Compound & Space group & System & Method & Atomic volume [Å3/atom] & lab value \\
\hline
YBiCu2O4 & P-6m2, no. 187 & (2,2) superlattice & HSE06 hybrid DFT & 16.2 & - \\
InCdVBr6 & P312 & - & r2SCAN meta-GGA & 29.9 & - \\
SnPbGe2 & Pmc21, no. 26 & (001)-plane biaxial strain: +0.8% & DFT (PBEsol) & 30.4 & - \\
BaLaTe2 & R-3m, no. 166 & - & r2SCAN meta-GGA & 38.3 & - \\
K2YRuO6 & Fm-3m, no. 225 & - & r2SCAN meta-GGA & 13.9 & - \\
Co2NiAl3 & P4/mmm, no. 123 & - & DFT-LDA & 11.1 & - \\
Rb2PI5 & I4mm, no. 107 & - & PET-OMat-S (machine-learned potential) & 47.6 & - \\
WAl & P4/nmm, no. 129 & - & DFT-LDA & 14.9 & - \\
cubic MnZrF6 & - & (001)-plane biaxial strain: -0.5% & HSE06 hybrid DFT & 17.4 & - \\
SrCaZrPbO6 & R3 & - & DFT (PBEsol) & 13.9 & - \\
Al4BNAs4 & R3m, no. 160 & - & B3PW91 & 18.3 & - \\
BeCN2 & I-4m2 & - & r2SCAN-L & 9.4 & - \\
HfTi2Te6 & P-31m, no. 162 & (0001)-plane biaxial strain: -3% & rVV10 & 28.2 & - \\
TaIrNiAl & R3m, no. 160 & - & r2SCAN meta-GGA & 14.3 & - \\
YMnFeGe2 & I-4m2 & - & DFT (PBEsol) & 15.8 & - \\
Rb3K3TeS2Se3 & R3 & - & DFT-LDA & 33.2 & - \\
Ti5Cd & P2/m, no. 10 & - & PET-OMat-S (machine-learned potential) & 17.9 & - \\
CdCo3Ge2 & P6/mmm, no. 191 & - & DFT (PBEsol) & 14.2 & - \\
BaSrCl2Br2 & P4mm & - & DFT (PBEsol) & 31.9 & - \\
CdSn4S5 & I4 & - & DFT (PBEsol) & 23.0 & - \\
HfZrVN2 & R3m, no. 160 & - & DFT-LDA & 12.1 & - \\
Sc2InAlN4 & R3m, no. 160 & - & DFT (PBEsol) & 10.8 & - \\
FeRh2Sn & I4/mmm & - & r2SCAN meta-GGA & 14.9 & - \\
SnSi3Ge4 & P3m1 & at 0.5 GPa & DFT (PBEsol) & 22.8 & - \\
AlB2-type TaB2 & P6/mmm, no. 191 & - & HISS+SOC & 9.0 & volume 8.90 Å³/atom (diffraction) \\
Ca6ZrSe8 & Fm-3m, no. 225 & (111)-plane biaxial strain: -1.2% & r2SCAN meta-GGA & 26.8 & - \\
Au8Sn & I4/mmm, no. 139 & - & SOGGA & 17.3 & - \\
SiSe2 & Ibam & at 6 GPa & r2SCAN+D3(BJ) & 22.4 & - \\
In2Bi2Te5 & P-3m1, no. 164 & - & SCAN+rVV10 & 31.9 & - \\
TiAuZnAl & F-43m & - & OFR2 & 15.5 & - \\
ZrTa5Al3C3 & Cm & - & DFT (PBEsol) & 14.5 & - \\
Ti8CuRuRh2 & I4/mmm, no. 139 & - & r2SCAN meta-GGA & 15.2 & - \\